* ordered Mg0.75Zn0.25O (Pm-3m, No. 221), N_O defect (next to 4 Mg and 2 Zn), 12.5% N: DFT-PBE cell length a 4.281 Å, average bond length at the dopant site (6 nearest neighbors) 2.124 Å, relative change in mean atomic volume 0.584 %
* AlGaCu2Se4 (I-4, No. 82), Mn_Cu defect (site 2 of 2), 1 in 8: DFT-PBE cell length a 5.683 Å, lattice parameter c 11.27 Å, average bond length at the dopant site (4 nearest neighbors) 2.511 Å, relative change in mean atomic volume 1.678 %
* hcp Ru: DFT-PBE cell length a 2.722 Å, lattice parameter c 4.289 Å, crystallographic density D_x 12.20 g/cc, mean NN distance 2.659 Å, shortest interatomic contact 2.659 Å; vs experiment: a = 2.71 Å (surface lattice constant of (0001)), density 12.1 g/cm³ (hcp, 298 K)
* ScZnAlO4 (R3m), Ag substituting for Zn, 1 in 4: DFT-PBEsol cell length a 3.256 Å, lattice parameter c 25.17 Å, average bond length at the dopant site (4 nearest neighbors) 2.172 Å, relative change in mean atomic volume 1.971 %
* ordered Ta0.5Nb0.5Cr2 (F-43m, No. 216), Ti_Ta defect, 1 in 4: DFT-PBEsol cell length a 6.851 Å, average bond length at the dopant site (16 nearest neighbors) 2.861 Å, relative change in mean atomic volume -0.443 %
* BiSbSe2Te (R3m, No. 160): PBE+D3(BJ) cell length a 4.171 Å, lattice parameter c 28.76 Å, crystallographic density D_x 7.086 g/cc, mean NN distance 2.907 Å, mean layer spacing 9.586 Å; vs experiment: a = 4.16, c = 29.41 Å (powder XRD of crushed crystals)
* ordered Mg0.625Hg0.375 (P63/mcm, No. 193): DFT-PBE cell length a 8.363 Å, lattice parameter c 5.848 Å; vs experiment: a = 8.26 Å (Mn5Si3 type)
* ordered InSe0.5S0.5 (P-6m2, No. 187), Si_In defect (next to 1 In and 3 Se), under +0.8% of biaxial strain in the (0001) plane, 25% Si: PBE+D3(BJ) cell length a 3.976 Å, lattice parameter c 15.73 Å, average bond length at the dopant site (4 nearest neighbors) 2.485 Å, relative change in mean atomic volume -3.665 %
* Mo2Ta3C5 (Immm, No. 71): DFT-PBE cell length a 3.123 Å, unit-cell parameter b 4.437 Å, lattice parameter c 15.74 Å, crystallographic density D_x 12.11 g/cc, mean NN distance 2.211 Å, mean Mo–neighbor distance (6 nearest neighbors) 2.222 Å
* Hg2CdS3 (P3m1, No. 156), In_Hg defect (site 1 of 2), 1 in 8: DFT-PBEsol cell length a 4.168 Å, lattice parameter c 10.19 Å, average bond length at the dopant site (4 nearest neighbors) 2.507 Å, relative change in mean atomic volume 1.026 %
* gamma-Si3N4 (Fd-3m, No. 227), Ge_Si defect (6-fold site), 1 in 12: DFT-PBE cell length a 7.853 Å, average bond length at the dopant site (6 nearest neighbors) 1.971 Å, relative change in mean atomic volume 1.668 %
* MoSi2-type Au2Al: DFT-PBEsol cell length a 3.327 Å, crystallographic density D_x 14.30 g/cc, mean NN distance 2.728 Å, shortest interatomic contact 2.728 Å